DFT results

zinc-blende aluminum nitride by AM05 => atomic volume 10 Å3/atom; vs experimental value: AlN (P63mc): volume 10.43 Å³/atom (diffraction)
WRh (space group Pmma) by PBEsol+SOC => formation energy -0.2 eV per atom
FePb (space group Cmmm) by PET-OMat-S (machine-learned potential) => highest Gamma-point phonon wavenumber of the calculated cell 188.3 1/cm
Cd2SnSeS3 (space group Cm) by PBEsol (remark: doubtful) => hole conductivity effective mass (directional harmonic mean) 0.403 m0
GaAlS2Se (space group Cm), -2.4% uniaxial strain along [010] by DD-PBE0 => computed Eg (direct) 3.248 eV
SrMgAu2Si2 (space group P-3m1), on the lattice of SrMgCu2Si2 by HSEsol => lowest zone-centre optic mode frequency (negative when imaginary) 76.29 1/cm
Hf2TaWSi2 (space group P-4m2) by r2SCAN => average DOS within approximately ±0.4 eV of the Fermi level 0.372 states/eV per atom, highest Gamma-point phonon wavenumber of the calculated cell 375.3 1/cm
InScAl3N5 (space group R3m), +2.4% uniaxial strain along [0001] by HSE06 => atomic volume 12 Å3/atom